r2SCAN+SOC run on tetragonal ordered Cd₀.₆₂₅Hg₀.₃₇₅Te (P-4, #81), indium-on-cadmium substitution (site 2 of 4), substituted fraction x = 1/10 finished: computed occupied-unoccupied gap = 0.000 eV
N12 run on monoclinic Y₆GeTe₃Se₂ (C2/m, #12), bromine-on-tellurium substitution (site 1 of 2), substituted fraction x = 1/9 finished: N(E) within ~0.4 eV of E_F = 0.426 states/eV per atom
HISS run on orthorhombic ordered Hf₀.₅Ti₀.₅Se₂ (Imma, #74), (110) surface plane, 7.7 Å thick finished: conduction band minimum below the vacuum level = 5.04 eV
sX-LDA run on orthorhombic ordered GaP₀.₄Sb₀.₆ (Imm2, #44), (100) surface plane, 8.3 Å thick finished: computed band gap = 1.20 eV [experiment: GaP0.4Sb0.6 (alloy, zinc blende, F-43m): band gap = 1.04 eV (film, 300 K, spectroscopic ellipsometry)]
r2SCAN meta-GGA run on monoclinic Nb₂Mg₃O₈ (C2/m, #12), sulfur-on-oxygen substitution (next to 1 Nb), substituted fraction x = 1/16 finished: computed largest energy gap near the Fermi level = 2.670 eV, computed occupied-unoccupied gap = 2.670 eV
r2SCAN meta-GGA run on Ta2V4RhNi (Pm) finished: average distance from V to its 14 nearest neighbors = 2.812 Å, average distance from Ta to its 14 nearest neighbors = 2.822 Å
WC run on tetragonal Pt₈V (I4/mmm, #139), (110) surface plane, 11.7 Å thick (remark: doubtful: it includes the strain energy of another functional's geometry) finished: surface energy = 2.22 J m⁻²
r2SCAN meta-GGA run on trigonal Al₂YbGe₂ (P-3m1, #164) (remark: doubtful) finished: formation energy per atom = -0.50 eV atom⁻¹